Pt3SiGe [Cmcm]; r2SCAN; theoretical electronic band gap 0.00 eV
chalcopyrite beryllium silicon nitride (110) surface, 7.2 Å thin film; PBE; γ_surf 2.42 J/m^2
TiWN [P3m1], neutral W vacancy, 27-atom cell; PBEsol; density of states within about 0.4 eV of the Fermi energy 0.449 states/eV per atom
ZrTi3VN5 [I4mm]; PBE; total magnetic moment per atom 0.07 Bohr magnetons per atom
monoclinic ZrO2 [P21/c]; rigid-ion Morse (force field); volume per atom 11.8 Å³ per atom [experiment: volume = 11.72 Å³/atom (diffraction)]
Co3Ni2Si10 [C2/m], Al dopant on a Co site (AlCo) (site 2 of 2), 1-in-6 replacement; PBE; density of states within about 0.4 eV of the Fermi energy 0.269 states/eV per atom
B3P2N [Cmc21]; PBE; electron band mass 0.37 m₀
Au3AgIn [P3m1], neutral In on the Au site (InAu) (next to 3 Ag, 6 Au and 2 In), 30-site supercell; PBE; density of states within about 0.4 eV of the Fermi energy 0.312 states/eV per atom
LiBaGaP2 (100) surface [I-4m2], 7.9 Å thin film; PBE; ionisation energy 3.79 eV
orthorhombic silicon diselenide; r2SCAN+D3(BJ) (remark: doubtful); b-axis length 9.669 angstrom [experiment: a = 5.76, b = 6.03, c = 9.76 Å (diffraction, on the paper's own axes)]
PdNiGe2 (100) surface [Pmn21], 5.3 Å thin film; PBEsol; density of states within about 0.4 eV of the Fermi energy 0.478 states/eV per atom
SnSb2Te4 [R-3m], nanosheet, 2L; LDA; theoretical minimum direct band gap 0.275 eV
MoSSe [Cm], nanosheet, 3L; r2SCAN+rVV10; theoretical minimum direct band gap 1.506 eV
Ga2Al2SnO8 [C2/m], neutral O vacancy defect (VO) (site 3 of 4), 39-site supercell; r2SCAN+D3(BJ)-ATM; theoretical widest DOS gap near the Fermi level E_F 2.439 eV; theoretical E_LUMO − E_HOMO 2.439 eV
Ga4AlAs5 [Cm]; LDA; hole effective mass (harmonic mean over directions) 0.088 m₀
SnSSe [Cm], nanosheet, 2L; PBE+D3(BJ); average distance from each atom to its closest neighbor 2.633 angstrom; thickness t measured between outermost atomic centres 9.232 angstrom; average spacing between adjacent layers 5.968 angstrom